Simulation summary

Formula  Symmetry  System  lab value  Method  Remark  Result
Ga3AuPd4Sr2  P-4m2, No. 115  -  -  optB88-vdW  -  density of states within about 0.4 eV of the Fermi level 0.460 states/eV per atom
Ti2CuAl3  P3m1  -  -  WC  -  density of states within about 0.4 eV of the Fermi level 0.716 states/eV per atom
Sc8CN3S3  R-3m  -  -  HSE06  -  density of states within about 0.4 eV of the Fermi level 0.291 states/eV per atom
Co3Rh3W2  P-6m2, No. 187  neutral rhodium vacancy, 24-atom simulation cell  -  PBEsol  -  density of states within about 0.4 eV of the Fermi level 0.805 states/eV per atom; spin polarisation near the Fermi level -5.16 %; net spin moment of the cell 3.121 μB; largest spin moment on one atom 0.643 μB
CoSiGe  P4/nmm, No. 129  -  -  r²SCAN  -  density of states within about 0.4 eV of the Fermi level 0.383 states/eV per atom
Al2AsSb  Cm  P substituting for Sb (site 2 of 3), 1 in 8  -  MS-PBEl  -  density of states within about 0.4 eV of the Fermi level 0.281 states/eV per atom
Ga2Pd9Mn  P4/mmm, No. 123  neutral palladium vacancy (site 3 of 4), 48-atom simulation cell  -  PBEsol  not the ground state  density of states within about 0.4 eV of the Fermi level 0.763 states/eV per atom; spin polarisation near the Fermi level 6.25 %; largest spin moment on one atom 3.793 μB
ZnAuNb4C2  P-6m2, No. 187  neutral carbon antisite on the zinc site, 32-atom simulation cell  -  r2SCAN+SOC  -  density of states within about 0.4 eV of the Fermi level 0.432 states/eV per atom
Ga3CuTi3  C2/m, No. 12  neutral titanium antisite on the gallium site (next to 1 Cu, 3 Ga and 7 Ti), 42-atom simulation cell  -  r²SCAN  -  density of states within about 0.4 eV of the Fermi level 0.691 states/eV per atom
AlMn4W  F-43m, No. 216  iron-for-manganese substitution, substituted fraction x = 1/16  -  PBEsol  -  density of states within about 0.4 eV of the Fermi level 1.228 states/eV per atom; spin polarisation near the Fermi level 5.83 %; largest spin moment on one atom 1.135 μB
Cr5B2Ge  I4/mcm, No. 140  neutral germanium antisite on the boron site, 32-atom simulation cell  -  HSE06  -  density of states within about 0.4 eV of the Fermi level 0.586 states/eV per atom
CrTa3  Fm-3m, No. 225  -  -  WC  -  density of states within about 0.4 eV of the Fermi level 1.230 states/eV per atom
La6CN2O3  C2/m, No. 12  -  -  HSE06  -  density of states within about 0.4 eV of the Fermi level 0.205 states/eV per atom
SnAuMg4  R-3m, No. 166  neutral gold interstitial, 24-atom simulation cell  -  r²SCAN  -  density of states within about 0.4 eV of the Fermi level 0.339 states/eV per atom
ZnCa2SrN  Pmmm, No. 47  sodium-for-strontium substitution, substituted fraction x = 1/6  -  HSE06  -  density of states within about 0.4 eV of the Fermi level 0.525 states/eV per atom
Nb5MoC3N3  P3m1  neutral Nb vacancy (site 1 of 5), 48-atom cell  -  r²SCAN  -  density of states within about 0.4 eV of the Fermi level 0.330 states/eV per atom
NbHf2S3Te3  P3m1, No. 156  neutral hafnium vacancy (next to 6 S), 36-atom simulation cell  -  LDA  -  density of states within about 0.4 eV of the Fermi level 0.600 states/eV per atom
SnPd5  Cmmm, No. 65  neutral palladium vacancy (site 1 of 3), 36-atom simulation cell  -  rev-vdW-DF2  -  density of states within about 0.4 eV of the Fermi level 0.730 states/eV per atom
Au2PtIrBa6  R3, No. 146  -  -  PBEsol  -  density of states within about 0.4 eV of the Fermi level 0.635 states/eV per atom
PtSc3C  Imma, No. 74  neutral scandium antisite on the platinum site, 30-atom simulation cell  -  BEEF-vdW  -  density of states within about 0.4 eV of the Fermi level 0.861 states/eV per atom
AlCu7Ni6  Amm2, No. 38  zinc-for-nickel substitution (site 1 of 6), with 8.33% zinc  -  r²SCAN  -  density of states within about 0.4 eV of the Fermi level 0.724 states/eV per atom; spin polarisation near the Fermi level -40.38 %; net spin moment of the cell 3.786 μB; largest spin moment on one atom 0.529 μB
Au3Ge  P63/mmc  -  -  r²SCAN  -  density of states within about 0.4 eV of the Fermi level 0.303 states/eV per atom
Al5NiIrRu3  P4mm, No. 99  -  -  LDA  -  density of states within about 0.4 eV of the Fermi level 0.503 states/eV per atom
Ba6PN2  P-1  neutral O interstitial, 36-atom cell  -  HSE12s  -  density of states within about 0.4 eV of the Fermi level 0.356 states/eV per atom
Mg4As3  I-43d  neutral Mg interstitial, 56-atom cell  -  HSE03  -  density of states within about 0.4 eV of the Fermi level 0.257 states/eV per atom
SnPd5Ge  P4/mmm, No. 123  neutral palladium vacancy (11-fold site), 28-atom simulation cell  -  BEEF-vdW  -  density of states within about 0.4 eV of the Fermi level 0.255 states/eV per atom
A15 Mo3Ge  -  -  -  r2SCAN+D3(BJ)  -  density of states within about 0.4 eV of the Fermi level 0.476 states/eV per atom
AgCu2Al4  I4mm  Zn substituting for Cu (next to 8 Al and 4 Cu), 1 in 10  -  HSE06  -  density of states within about 0.4 eV of the Fermi level 0.286 states/eV per atom
cubic Cr2CuO4  -  -  Cr2CuO4 (Fddd): ordered moment 2.61 μB (for Cr, 2 K, neutron powder diffraction)  r2SCAN+rVV10  -  density of states within about 0.4 eV of the Fermi level 0.475 states/eV per atom; spin polarisation near the Fermi level 99.77 %; largest spin moment on one atom 2.459 μB
GaAlZr12O2  R-3, No. 148  -  -  LAK  -  density of states within about 0.4 eV of the Fermi level 0.760 states/eV per atom
FeHf3N  Cmcm, No. 63  aluminum-for-iron substitution, substituted fraction x = 1/6  -  r²SCAN  -  density of states within about 0.4 eV of the Fermi level 0.558 states/eV per atom
Al4Cu5  I4/mmm, No. 139  -  -  WC  -  density of states within about 0.4 eV of the Fermi level 0.307 states/eV per atom